## Y4SbBi3 (P2/c), neutral Sb vacancy, 32-atom cell
HISS results
remark: doubtful: the average over energy may be far from the value at the Fermi level itself, and can even change the other way
DOS within ~0.4 eV of EF: 0.147 states/eV per atom

## FePt3 (P4/mmm), Hf substituting for Fe, 1 in 8
r²SCAN results
lattice constant a: 3.911 Å
lattice parameter c: 3.881 Å
mean distance between the dopant and its 12 nearest neighbours: 2.787 Å
relative change in volume per atom: 1.335 %

## cubic AgInBi (F-43m, #216), (1 1 0) slab, 7.2 Å thin film
r2SCAN+SOC results
workfunction: 4.27 eV

## TiSn2S2Se4 (C2/m), sheet, 1 layer
r2SCAN+D3(BJ) results
enthalpy of formation: -0.65 eV/atom

## orthorhombic InS (Pnnm), W substituting for In, 1 in 16
DD-r2SCANH results
remark: doubtful
theoretical largest eigenvalue gap in the neighborhood of the Fermi level: 0.440 eV
theoretical energy of the lowest unoccupied state relative to the highest occupied state: 0.440 eV
experiment: undoped InS (orthorhombic, Pnnm): band gap = 2.11 eV (single crystal, 10 K, optical absorption)

## Ti2GaSi3 (Amm2)
r²SCAN results
enthalpy of formation: -0.53 eV/atom

## orthorhombic ZrSi2 (Cmcm, #63), (1 0 0) slab, 9.2 Å thin film
r²SCAN results
workfunction: 4.43 eV
experiment: ZrSi2 (Cmcm): work function = 3.95 eV

## monoclinic Sn4Si3Ge5 (Cm, #8)
GGA-PBEsol results
DOS within ~0.4 eV of EF: 0.132 states/eV per atom
Hill-averaged shear modulus GH: 36.49 GPa
VRH Young's modulus: 91.31 GPa
Poisson's ratio from the Hill-averaged bulk and shear moduli: 0.251
empirical Vickers hardness estimate: 5.510 GPa

## trigonal Ag2Al7 (P-31m, #162)
SevenNet-0 (machine-learned potential) results
Hill-averaged shear modulus GH: 13.29 GPa
VRH Young's modulus: 37.68 GPa
C11: 85.01 GPa
C12: 65.14 GPa
C13: 70.37 GPa
C33: 117.6 GPa

## cubic SnC2N4 (Pn-3m, #224)
r²SCAN results
volume per atom: 27.7 Å^3/atom

## orthorhombic Sr2AuGe3 (Fmmm, #69), point defect V_Ge^{×} (site 2 of 2), 24-atom supercell
r²SCAN results
DOS within ~0.4 eV of EF: 0.300 states/eV per atom

## Cr3CN (Cmcm)
GGA-PBEsol results
remark: without LO-TO splitting
top zone-centre optical mode: 682 cm-1

## trigonal Pt2NiCu9 (P-3m1, #164), point defect Pd_Pt, substitution level 1/6
optB88-vdW results
remark: doubtful: it includes the strain energy of another functional's geometry
ΔE_sub: 0.11 eV

## triclinic Mg2CdHgTe3Se (P1, #1)
GGA-PBEsol results
polycrystalline longitudinal sound velocity: 3.310 km s⁻¹
polycrystalline transverse sound velocity: 1.572 km s⁻¹
elastic Debye temperature θD: 165.7 K

## tetragonal V8Sn (I4/mmm, #139), (1 0 1) slab, 8.6 Å thin film
DFT-LDA results
workfunction: 3.48 eV

## orthorhombic Fr2GeAs2 (Ibam, #72)
GGA-PBEsol results
hole effective mass (harmonic mean over directions): 0.821 m₀
Hill-averaged shear modulus GH: 6.82 GPa
VRH Young's modulus: 18.04 GPa
Poisson's ratio from the Hill-averaged bulk and shear moduli: 0.323
polycrystalline longitudinal sound velocity: 2.092 km s⁻¹

## orthorhombic Ta2SnSe4 (Imm2, #44), (1 0 0) slab, 8.5 Å thin film
r2SCAN+SOC results
remark: doubtful: it includes the strain energy of another functional's geometry
specific surface energy: 0.82 J/m^2

## tetragonal Ag2CuSbSe4 (I-42m, #121), (1 0 0) slab, 5.7 Å thin film
rev-vdW-DF2 results
remark: doubtful: it includes the strain energy of another functional's geometry
specific surface energy: 0.47 J/m^2

## monoclinic ordered HfS0.5Te1.5 (C2/m, #12), 2D sheet, 1L nanosheet
HSE06+D3(BJ) results
E_vac − E_CBM: 4.65 eV

## La2CoNiO6 (R-3), (11-20) surface, 8.1 Å film
HSE12s results
net spin moment: 0.43 μB/atom

## rhombohedral As3Se2SCl3 (R3, #146)
DFT-LDA results
volume per atom: 22.1 Å^3/atom

## MgFe6P4 (P-6m2), As substituting for P (6-fold site), 1 in 12
GGA-PBEsol results
DOS within ~0.4 eV of EF: 1.043 states/eV per atom

## KTlTe2 (I4/mcm), I substituting for Te, 1 in 16
HSE results
theoretical largest eigenvalue gap in the neighborhood of the Fermi level: 0.647 eV
theoretical energy of the lowest unoccupied state relative to the highest occupied state: 0.000 eV

## Fe2CoGe (F-43m), Cu substituting for Co, 25% Cu
GGA-PBEsol results
lattice constant a: 5.661 Å
mean distance between the dopant and its 8 nearest neighbours: 2.477 Å
relative change in volume per atom: 1.526 %